[HSE06 hybrid DFT] β-mercuric sulfide, +1.5% biaxial strain in the (001) plane (remark: doubtful: the k-mesh, or the interpolation on it, may be too coarse): V/N = 26.3 Å³/atom [expt.: unstrained HgS (F-43m): volume = 25.05 Å³/atom (diffraction)]